DFT results

compound	symmetry	system	method	remark	result	experiment
KAlO3	P4mm, No. 99	-	HSE06	without LO-TO splitting	highest zone-center phonon frequency 718 cm-1	-
Hg2MgSTe2	Cm	-	r2SCAN	-	lowest optical phonon at the zone centre (negative if imaginary) 19.95 cm⁻¹	-
YInF4	C2/c, No. 15	with the lattice vectors of ScInF4	DD-RSH-CAM	-	theoretical smallest direct gap 4.087 eV	-
In2GaAsSb2	P3m1, No. 156	-	mBEEF	-	theoretical band gap 0.00 eV	-
ZnO	F-43m	+3% uniaxial strain along [001]	TM	-	volume 12.0 Å³/atom	unstrained ZnO (P63mc): volume 11.90 Å³/atom (298 K, diffraction)
In3TeS2	C2/m, No. 12	-	HSE06+D3(BJ)	-	bulk modulus 31 GPa	-
Na2LiInBr2Cl4	P1, No. 1	under uniaxial strain of -0.8% in the [100] direction	LDA	-	energy relative to the unstrained cell 0.160 meV/atom; uniaxial stress, positive in tension -0.266 GPa	-
SnHgS2	R3m, No. 160	-	LDA	-	volume 24.5 Å³/atom	-
Ag2HgSnS4	I-42m, No. 121	under uniaxial strain of -1% in the [001] direction	HISS	-	theoretical band gap 1.53 eV	unstrained Ag2HgSnS4 (orthorhombic): band gap 1.38 eV (298 K)
La2AsTe	R-3m, No. 166	-	PBEsol	-	elastic constant C13 52.48 GPa; elastic constant C33 94.18 GPa; elastic constant C44 55.44 GPa; Poisson's ratio (Hill average) 0.272; longitudinal speed of sound in a polycrystal 4.170 km/s; transverse speed of sound in a polycrystal 2.333 km/s	-
Ga5P2AsSb2	R3m, No. 160	-	PBEsol	-	formation energy -0.21 eV/atom	-
Pb2Ge3SeTe4	Imm2, No. 44	-	HISS	-	theoretical band gap 0.80 eV	-
CuAl3	P-3m1	-	PBEsol	-	resistivity times mean free path, ρλ (in the basal plane) 7.652 10⁻¹⁶ Ω m²; resistivity times mean free path, ρλ (along c) 6.816 10⁻¹⁶ Ω m²	-
Ti5Ga	Cmmm	-	mBEEF	-	density of states within about 0.2 eV of the Fermi level 1.211 states/eV per atom	-
PdNi2Ga	P4/mmm, No. 123	-	r2SCAN+rVV10	-	volume 12.2 Å³/atom	-
Mg2HgZn3S6	P3m1, No. 156	-	r2SCAN	-	lowest optical phonon at the zone centre (negative if imaginary) 24.60 cm⁻¹; mean lattice thermal conductivity at 300 K 3.624 W/(m K); lattice thermal conductivity across the c axis at 300 K 5.060 W/(m K); mean lattice thermal conductivity at 300 K with a single isotope of each element 3.781 W/(m K)	-
AgAlTe2O8	C2/m, No. 12	-	LDA	-	mean electron effective mass 0.35 m_e	-
GaAl4Sb5	R3m	-	GAM	-	theoretical band gap 0.50 eV	Al0.8Ga0.2Sb (alloy, F-43m): band gap 1.49 eV (300 K, cast ingot, p-type 8.6e17 to 2.8e18 cm-3, optical)
ordered Mg0.5Hg0.5Te	Pmn2_1, No. 31	-	SevenNet-l3i5 (machine-learned potential)	without LO-TO splitting	highest zone-center phonon frequency 205 cm-1	-
Ag2CdSnS3Se	Cm, No. 8	-	r2SCAN+D3(BJ)	doubtful: it includes the strain energy of another functional's geometry	formation energy -0.45 eV/atom	-
ordered RbBr0.75I0.25	Cmmm, No. 65	-	GAM	doubtful	hole mass (harmonic mean over directions) 1.714 m_e	-
GeSe2 (germanium(IV) selenide)	P6_3mc, No. 186	biaxially strained by -4.5% in the (0001) plane	r2SCAN+rVV10	-	lattice constant a 3.435 Å; lattice constant c 12.63 Å; density 5.929 g/cm³; mean distance to the nearest neighbour 2.505 Å; shortest distance from Se to its first shell of neighbours 2.505 Å; longest distance from Se to its first shell of neighbours 2.506 Å	unstrained GeSe2 (orthorhombic): density 4.345 g/cm³
HfTiMnRh	P4mm	-	HSE06	without LO-TO splitting	highest zone-center phonon frequency 337 cm-1	-
cubic Laves phase YbCo2	-	biaxially strained by +3% in the (001) plane	LDA	doubtful	energy relative to the unstrained cell 8.338 meV/atom; mean in-plane stress, positive in tension 3.517 GPa	-